Computed values

Formula & Space group & System & Functional & Remark & Result & lab value \\
\hline
RhPd2Cr & P4/mmm & in the CrNi2Rh lattice & GGA-PBEsol & - & DOS near E_F (about ±0.2 eV) 1.026 states/eV per atom; average Fermi velocity 3.440 10⁵ m/s; spin polarization ratio near the Fermi energy 44.56 %; largest atomic spin magnetic moment 1.893 Bohr magnetons & - \\
ScNiBi2 & P4/nmm & - & PET-OMat-S (machine-learned potential) & - & cell volume per atom 22.6 Å³/atom & - \\
CdCaPH & P63mc & (0001) in-plane biaxial strain of +2%, no out-of-plane cell relaxation & r²SCAN & - & conduction-band effective mass 0.48 m_e & - \\
CuSrSF & P4/nmm & - & BLYP+D3(BJ) & - & conduction-band effective mass 0.33 m_e & - \\
Pt2ZrSe3Te3 & P31m & - & r²SCAN-L & doubtful: it includes the strain energy of another functional's geometry & formation energy -0.60 eV/atom & - \\
PbTiScN & P-3m1 & - & PET-MAD-S 1.6 (machine-learned potential) & - & cell volume per atom 16.2 Å³/atom & - \\
RuZn & Pm-3m & - & MS-PBEl & - & cell volume per atom 13.5 Å³/atom & - \\
ordered In0.75Ga0.25Te0.25S0.75 & Pm & (001) in-plane biaxial strain of +1%, no out-of-plane cell relaxation & GGA-PBEsol & - & calculated lowest direct bandgap 1.188 eV & - \\
PdZrHfS6 & P1 & - & r²SCAN+D3(BJ) & - & cell volume per atom 20.5 Å³/atom & - \\
UH2O4 & Cmce & biaxial ε_∥ = +1%, (100) plane & GGA-PBEsol & doubtful & conduction-band effective mass 3.85 m_e & - \\
lead titanate & Amm2 & - & HSE & - & calculated lowest direct bandgap 3.567 eV & - \\
HfTiNbGa & P4mm & - & r²SCAN+SOC & - & formation energy -0.28 eV/atom & - \\
Cd3Al3Rh4Ir2 & Pmmm & - & TASK & - & DOS near E_F (about ±0.4 eV) 0.323 states/eV per atom & - \\
HfCuGa2 & Cmcm & at 2 GPa & optB88-vdW & - & DOS near E_F (about ±0.2 eV) 0.456 states/eV per atom & - \\
CsNa2SbSe4 & I-42m & -0.8% uniaxial strain along [100] & r²SCAN & - & harmonic mean of the directional hole effective masses 1.690 m_e; E(ε) − E(0) 0.117 meV per atom; uniaxial stress (+ tensile, − compressive) -0.206 GPa & - \\
IrBaO2 & Cmcm & (010) in-plane biaxial strain of +2%, no out-of-plane cell relaxation & r²SCAN & doubtful & E(ε) − E(0) 8.526 meV per atom & - \\
AlCrLu2O6 & P4/mmm & - & HSE & not the ground state & cell volume per atom 10.3 Å³/atom & - \\
Sc3IrCuNiAl3 & P-62m & - & SOGGA & - & DOS near E_F (about ±0.4 eV) 0.825 states/eV per atom & - \\
MnCrAs & P4/nmm & - & revTPSS & doubtful & DOS near E_F (about ±0.2 eV) 0.705 states/eV per atom; spin polarization ratio near the Fermi energy 3.34 %; largest atomic spin magnetic moment 3.197 Bohr magnetons & MnCrAs (Cu2Sb type, P4/nmm): ordered moment = 3.14 μB (for Mn, M(II) site, mainly Mn) \\
ScAlO3 & P63/mmc & - & r²SCAN & - & conduction-band effective mass 0.73 m_e & - \\
Sr4Rh3P & Pmm2 & - & HSE & - & bulk modulus B 48 GPa & - \\
Ni4PtPd2Fe & Pmmm & - & BLYP & - & DOS near E_F (about ±0.2 eV) 1.187 states/eV per atom; spin polarization ratio near the Fermi energy -64.47 %; largest atomic spin magnetic moment 3.043 Bohr magnetons & - \\
FeCr2S4 & Fd-3m & +1% uniaxial strain along [001] & r²SCAN & - & total magnetic moment per atom 0.29 μ_B/atom & FeCr2S4 (Fd-3m): net moment = 0.269 μB/atom (at 4.2 K, by magnetometry, on a single crystal) \\
ThSi2-type barium digermanide & I41/amd & - & MACE-MPA-0 (machine-learned potential) & - & shear modulus (VRH average) 17.87 GPa; isotropic Young's modulus in the Voigt–Reuss–Hill (VRH) scheme 47.56 GPa; elastic stiffness constant C11 69.84 GPa; elastic stiffness constant C12 30.44 GPa; elastic stiffness constant C13 36.79 GPa; elastic stiffness constant C33 75.53 GPa & - \\